Simulation summary

At the PBEsol level, InGa₃N₂As₂ in P3m1, No. 156 shows a C44 of 28.02 GPa, a Poisson's ratio (Hill) of 0.314, an empirically estimated Vickers hardness of 5.624 GPa, a polycrystalline longitudinal sound velocity of 4.816 km s⁻¹, a S-wave velocity of the polycrystalline material of 2.508 km s⁻¹ and a Debye temperature derived from elastic moduli of 321.3 K.
According to LDA, Al₅As₄Sb in R3m, No. 160 has a formation energy of -0.42 eV per atom.
Experimentally, MnNi (P4/mmm) has a = 2.6, c = 3.55 Å (L1_0, small primitive tetragonal cell). At the r²SCAN level, L10 MnNi shows a ρ_calc of 7.877 g/cm3, a nearest-neighbor distance averaged over all atoms of 2.543 angstrom, an a of 2.626 angstrom, a c-axis lattice parameter of 3.474 angstrom and an average distance from the Ni site to its 12 nearest neighbors of 2.570 angstrom.
At the PET-OMat-S+D3(BJ) (machine-learned potential) level, Li₂CdGeSe₂Te₂ in Fmm2, No. 42 (+1% biaxial strain in the (010) plane) shows an E_strain of 0.951 meV/atom and a mean biaxial stress (tension positive) of 0.561 GPa.
According to HSE12s, Cd₃BiI₃ in Pm, No. 6 has an electron effective mass m* of 0.11 mₑ.
According to Stillinger-Weber (force field), Cd3Hg2Te5 in R3m has a wavenumber of the lowest-lying optical phonon at the Brillouin zone centre (negative if imaginary) of 24.79 cm-1.
At the r²SCAN level, CsC₂O₂ in C2/m, No. 12 (+2.4% uniaxial strain along [010], other dimensions held) shows an E_strain of 1.527 meV/atom and a uniaxial stress (tension positive) of 1.059 GPa.
According to SevenNet-0 (machine-learned potential), Ti5Mo3 in Cmmm has a VRH shear modulus G of 30.48 GPa, an E_Hill of 86.23 GPa, a Poisson's ratio (Hill) of 0.415, a polycrystalline longitudinal sound velocity of 5.569 km s⁻¹, a S-wave velocity of the polycrystalline material of 2.126 km s⁻¹ and a Debye temperature derived from elastic moduli of 283.6 K.
At the TM level, 2H-VTe₂ shows a DOS within ~0.2 eV of EF of 0.246 states/eV per atom, a degree of spin polarisation around EF of -21.62 % and a largest atomic spin magnetic moment of 0.991 Bohr magnetons.
At the HSE06+D3(BJ) level, InAlTeS₂ in Cm, No. 8 shows a theoretical energy gap of 1.26 eV.
According to PBEsol, Cu₂GeS₃ in Imm2, No. 44 (-1.5% uniaxial strain along [010]) has a cell volume per atom of 17.8 Å^3/atom.
According to HSEsol, CdIn₂O₄ in P-42m, No. 111 has a theoretical Eg^dir of 2.057 eV.
At the PBEsol level, LiIrBi₂O₆ in R3, No. 146 (-2.4% biaxial strain in the (11-20) plane) shows a wavenumber of the lowest-lying optical phonon at the Brillouin zone centre (negative if imaginary) of 93.14 cm-1.
According to LDA (VWN), K₅H₄Cl in Immm, No. 71 has a theoretical Eg^dir of 3.334 eV.
At the PBEsol level, NaBiSn₂O₆ in R3, No. 146 shows a formation energy of -1.60 eV per atom.
In experiments on CsNO3 (P31), the formation enthalpy is -506.1 kJ/mol, or -1.049 eV/atom (298.15 K, National Bureau of Standards evaluation of thermochemical measurements). At the LDA level, CsNO₃ in R32, No. 155 shows a formation energy of -1.33 eV per atom.
At the HSE12 level, Pd₃Zn in Pm-3m, No. 221 (-1.5% biaxial strain in the (001) plane) shows a theoretical energy gap of 0.00 eV.
At the PBEsol level, monoclinic Ga₂S₃ in Cc, No. 9 shows a VRH shear modulus G of 25.33 GPa, an E_Hill of 61.48 GPa, a Poisson's ratio (Hill) of 0.214, a polycrystalline longitudinal sound velocity of 4.344 km s⁻¹, a S-wave velocity of the polycrystalline material of 2.621 km s⁻¹ and a Debye temperature derived from elastic moduli of 311.6 K.
According to r²SCAN, Ba₃Al₂MoO₉ in P-3m1, No. 164 (at 6 GPa) has a cell volume per atom of 11.9 Å^3/atom.
At the HSE06 level, InGa₅Sb₆ in P3m1, No. 156 shows a theoretical energy gap of 0.41 eV.
According to GFN1-xTB (tight binding), In2Ga2BAs5 in I-4m2 (+1.5% uniaxial strain along [110]) (remark: without LO-TO splitting) has an ω_max(Γ) of 517 cm-1.
At the LDA level, LaMo₅ in P4/mmm, No. 123 shows a DOS within ~0.4 eV of EF of 1.020 states/eV per atom.
According to optB86b-vdW, AlNbO₄ in I-4m2, No. 119 has a formation energy of -2.89 eV per atom.
According to PET-OMat-S+D3(BJ) (machine-learned potential), In₃PSb₂ in P3m1, No. 156 has a bulk modulus B0 of 44 GPa.